Q: What does PET-OMat-S (machine-learned potential) give for the Ir-Co-Al compound IrCo2Al (space group No. 123)?
A: The arithmetic mean of the Voigt and Reuss shear moduli is 101.7 GPa, the polycrystalline Young's modulus (Hill) is 259.2 GPa, the second-order elastic constant C11 is 312.0 GPa, the second-order elastic constant C12 is 74.61 GPa, the second-order elastic constant C13 is 178.1 GPa and the second-order elastic constant C33 is 249.4 GPa.

Task: estimate the SevenNet-l3i5 (machine-learned potential) result for ordered LiAuSnSb1.5As0.5 (space group No. 42).
Answer: arithmetic mean of the Voigt and Reuss shear moduli 3.81 GPa and polycrystalline Young's modulus (Hill) 11.11 GPa

Task: estimate the PW91 result for MgCdAsCl (space group No. 187).
Answer: arithmetic mean of the Voigt and Reuss shear moduli 15.79 GPa, polycrystalline Young's modulus (Hill) 42.31 GPa, second-order elastic constant C11 61.05 GPa, second-order elastic constant C12 44.79 GPa, second-order elastic constant C13 19.92 GPa and second-order elastic constant C33 106.5 GPa

Task: estimate the GFN1-xTB (tight binding) result for ordered GaP0.4As0.4Sb0.2 (space group No. 44).
Answer: arithmetic mean of the Voigt and Reuss shear moduli 29.41 GPa, polycrystalline Young's modulus (Hill) 76.04 GPa, Poisson's ratio from the Hill-averaged bulk and shear moduli 0.293, theoretical Vickers hardness (H_v, empirical model) 4.441 GPa, polycrystalline longitudinal sound velocity 4.641 km/s and transverse sound velocity v_t of the polycrystalline aggregate 2.512 km/s

Task: estimate the PET-OMat-S (machine-learned potential) result for CaAl2Si2-type BaCd2As2.
Answer: arithmetic mean of the Voigt and Reuss shear moduli 24.46 GPa, polycrystalline Young's modulus (Hill) 61.69 GPa, second-order elastic constant C11 78.99 GPa, second-order elastic constant C12 24.45 GPa, second-order elastic constant C13 25.69 GPa and second-order elastic constant C33 77.29 GPa

Q: What does MACE-MPA-0 (machine-learned potential) give for the Fe-Co-Ni compound Fe8Co7Ni (space group No. 123)?
A: The arithmetic mean of the Voigt and Reuss shear moduli is 99.74 GPa, the polycrystalline Young's modulus (Hill) is 257.2 GPa, the second-order elastic constant C11 is 285.7 GPa, the second-order elastic constant C12 is 164.5 GPa, the second-order elastic constant C13 is 163.5 GPa and the second-order elastic constant C33 is 276.5 GPa.

Task: estimate the SevenNet-l3i5 (machine-learned potential) result for the Mn-Fe-Pd-Ni compound MnFe2Pd4Ni5 (space group No. 25).
Answer: arithmetic mean of the Voigt and Reuss shear moduli 72.36 GPa, polycrystalline Young's modulus (Hill) 192.9 GPa, Poisson's ratio from the Hill-averaged bulk and shear moduli 0.333, polycrystalline longitudinal sound velocity 5.463 km/s, transverse sound velocity v_t of the polycrystalline aggregate 2.734 km/s and elastic Debye temperature θ_D 391.8 K

Q: What does DFT-LDA give for zinc-blende gallium nitride (space group No. 216)?
A: The arithmetic mean of the Voigt and Reuss shear moduli is 110.0 GPa, the polycrystalline Young's modulus (Hill) is 278.5 GPa, the second-order elastic constant C11 is 284.8 GPa, the second-order elastic constant C12 is 155.4 GPa and the second-order elastic constant C44 is 156.9 GPa.
Experimentally, it has a C11 of 285 GPa (4.7 K, picosecond acoustics). Experimentally, GaN (F-43m) has a Young's modulus of 293 GPa (film, Berkovich nanoindentation), a C12 of 149 GPa (film, 515 nm, 295 K, surface Brillouin scattering) and a C44 of 157.7 GPa (film, 515 nm, 295 K, surface Brillouin scattering). Experimentally, GaN (hexagonal, P63mc) has a shear modulus of 121 GPa (Voigt average of measured single-crystal stiffnesses).

Q: What does PET-MAD-S 1.6 (machine-learned potential) give for SnSi3 (space group P3m1)?
A: The arithmetic mean of the Voigt and Reuss shear moduli is 40.83 GPa, the polycrystalline Young's modulus (Hill) is 102.9 GPa, the second-order elastic constant C11 is 127.1 GPa, the second-order elastic constant C12 is 47.53 GPa, the second-order elastic constant C13 is 32.63 GPa and the second-order elastic constant C33 is 165.4 GPa.

Task: estimate the Stillinger-Weber (force field) result for Cd2Zn2S3Se (space group P3m1).
Answer: arithmetic mean of the Voigt and Reuss shear moduli 34.82 GPa, polycrystalline Young's modulus (Hill) 90.71 GPa, second-order elastic constant C11 128.3 GPa, second-order elastic constant C12 51.98 GPa, second-order elastic constant C13 49.76 GPa and second-order elastic constant C33 129.9 GPa

Task: estimate the PET-OMat-S+D3(BJ) (machine-learned potential) result for tin(IV) iodide (SnI4) (space group No. 215).
Answer: arithmetic mean of the Voigt and Reuss shear moduli 4.42 GPa, polycrystalline Young's modulus (Hill) 10.19 GPa, second-order elastic constant C11 9.69 GPa, second-order elastic constant C12 2.46 GPa, second-order elastic constant C44 5.07 GPa and Poisson's ratio from the Hill-averaged bulk and shear moduli 0.151

Q: What does GGA-PBE give for ordered AlAs0.5P0.5 (space group No. 156)?
A: The arithmetic mean of the Voigt and Reuss shear moduli is 41.97 GPa, the polycrystalline Young's modulus (Hill) is 106.0 GPa, the second-order elastic constant C11 is 136.6 GPa, the second-order elastic constant C12 is 50.37 GPa and the second-order elastic constant C13 is 35.74 GPa.